BN (F-43m) by HSE => calculated direct band gap 10.55 eV; vs measured: BN (hexagonal (h-BN), P63/mmc): smallest direct gap 6.45 eV (film, doped, 300 K, photocurrent excitation spectroscopy)
CaMn2SbBi (P3m1) by r²SCAN (remark: doubtful) => DOS near EF (about ±0.2 eV) 0.125 states/eV per atom